{"formula": "tungsten disulfide", "sg": "P6_3/mmc", "case": "ε_[1-100] = -0.75%, uniaxial", "xc": "GLLB-SC", "theoretical direct band gap [eV]": 2.223, "observed": "unstrained WS2 (P63/mmc): smallest direct gap 2.0 eV (300 K, A exciton transition energy, exciton binding not added)"}
{"formula": "MgZnO2", "sg": "P3m1", "case": "(0001) plane strained biaxially by -2.25%", "xc": "HSE06@PBE", "theoretical direct band gap [eV]": 3.601, "observed": "MgZnO2 (alloy, P63mc): band gap 4.5 eV (film)"}
{"formula": "MoWO4", "sg": "P-6m2", "xc": "HSE06@PBE", "theoretical direct band gap [eV]": 2.053}
{"formula": "GaAl2BP4", "sg": "Pm", "case": "(001) plane strained biaxially by +1%", "xc": "HSE06@PBE", "theoretical direct band gap [eV]": 1.643}
{"formula": "InAl2P3", "sg": "P3m1", "xc": "HSE06@PBE", "theoretical direct band gap [eV]": 2.550}
{"formula": "GaAl3As4", "sg": "Amm2", "case": "(100) plane strained biaxially by +2.4%", "xc": "GLLB-SC", "theoretical direct band gap [eV]": 1.538, "observed": "unstrained Ga0.25Al0.75As (alloy, F-43m): smallest direct gap 2.42 eV (300 K, Schottky barrier photoresponse)"}
{"formula": "Zn5S3SeTe", "sg": "R3m", "xc": "GGA-PBE", "theoretical direct band gap [eV]": 0.200}
{"formula": "Ca4Te3Se", "sg": "Pm-3m", "xc": "HSE06@PBE", "theoretical direct band gap [eV]": 2.469}
{"formula": "GaAlBN3", "sg": "P3m1", "xc": "MS2", "theoretical direct band gap [eV]": 3.612}
{"formula": "Cu4In3AlO8", "sg": "P2/m", "xc": "r²SCAN", "theoretical direct band gap [eV]": 0.931}
{"formula": "hafnium titanate", "sg": "I-4m2", "xc": "GW (G0W0 from PBE)", "theoretical direct band gap [eV]": 4.386}
{"formula": "15R-silicon carbide", "xc": "GGA-PBEsol", "theoretical direct band gap [eV]": 3.166, "observed": "SiC (3C, F-43m): smallest direct gap 6.0 eV (298 K)"}
{"formula": "InGaAlP3", "sg": "Cm", "xc": "HSE06@PBE", "theoretical direct band gap [eV]": 2.251}
{"formula": "Na2CO3", "sg": "C2/m", "case": "+2% biaxial strain in the (010) plane", "xc": "HSE06@PBE", "theoretical direct band gap [eV]": 5.907}
{"formula": "cubic strontium hafnate", "sg": "Pm-3m", "xc": "GGA-PBE", "theoretical direct band gap [eV]": 4.062, "observed": "SrHfO3 (Pnma): band gap 6.1 eV (film, spectroscopic ellipsometry)"}
{"formula": "Sr2ZrSnO6", "sg": "P4/mmm", "xc": "SCAN", "theoretical direct band gap [eV]": 3.363}
{"formula": "Na2LiClBr2", "sg": "P3m1", "xc": "GGA-PBE", "theoretical direct band gap [eV]": 4.288}
{"formula": "GaAlAsP", "sg": "Cm", "case": "ε_[100] = -1.5%, uniaxial", "xc": "GGA-PBEsol", "theoretical direct band gap [eV]": 1.525}
{"formula": "BiSbSeTe2", "case": "atomically thin sheet", "xc": "HSE06@PBE", "remark": "doubtful", "theoretical direct band gap [eV]": 1.709}
{"formula": "KAg2PS4", "sg": "I-42m", "case": "(100) plane strained biaxially by +2%", "xc": "GGA-PBEsol", "theoretical direct band gap [eV]": 1.838}
{"formula": "MgScSe2I", "sg": "P2/m", "xc": "GGA-PBE", "theoretical direct band gap [eV]": 1.287}
{"formula": "SnGeS2", "sg": "Pmn21", "case": "at 4 GPa", "xc": "LDA (VWN)", "theoretical direct band gap [eV]": 0.991}
{"formula": "quartz (silica)", "sg": "P3_121", "case": "under biaxial strain of +2.4% in the (0001) plane, other dimensions fixed", "xc": "r²SCAN", "theoretical direct band gap [eV]": 6.698, "observed": "unstrained SiO2 (P42/mnm): optical gap 8.75 eV (single crystal, 290 K, optical absorption threshold)"}
{"formula": "Ca3AsPO8", "sg": "R3m", "case": "using the Ca3SbPO8 cell parameters", "xc": "r2SCAN+rVV10", "theoretical direct band gap [eV]": 4.668}
{"formula": "WMo3Se2Te6", "sg": "Imm2", "case": "[001], [100] shear strain component = +2.25%", "xc": "PBE0", "remark": "doubtful: the k-points may have missed a band edge, or a crossing of bands", "theoretical direct band gap [eV]": 1.702}
{"formula": "NaLi5P2", "sg": "P3m1", "case": "-1% biaxial strain in the (0001) plane", "xc": "HSE06@PBE", "theoretical direct band gap [eV]": 2.356}
{"formula": "chalcopyrite zinc germanium arsenide", "case": "(001) plane strained biaxially by +3%", "xc": "HSE03", "theoretical direct band gap [eV]": 0.518, "observed": "unstrained ZnGeAs2 (I-42d): band gap 1.15 eV"}
{"formula": "HgBrI", "sg": "P-4m2", "xc": "HSE06@PBE", "theoretical direct band gap [eV]": 1.767, "observed": "HgBrI (alloy, Cmc21): band gap 2.7 eV (approximate absorption edge from UV-vis diffuse reflectance)"}
{"formula": "RbYS2", "sg": "R-3m", "xc": "HSE06@PBE", "theoretical direct band gap [eV]": 4.111}
{"formula": "TaNbO5", "sg": "P2_1/m", "case": "(001) plane strained biaxially by -0.8%", "xc": "HSE06@PBE", "theoretical direct band gap [eV]": 4.670}
{"formula": "PbSnO2", "case": "atomically thin sheet, uniaxial strain εyy = +2%, y in-plane and ⊥ shortest lattice vector", "xc": "LDA", "theoretical direct band gap [eV]": 2.755}
{"formula": "wurtzite boron nitride", "case": "under biaxial strain of -2.25% in the (0001) plane, other dimensions fixed", "xc": "GW (G0W0 from PBEsol)", "theoretical direct band gap [eV]": 10.16, "observed": "BN (hexagonal (layered), P63/mmc): smallest direct gap 6.42 eV (film, 300 K, photocurrent excitation spectroscopy)"}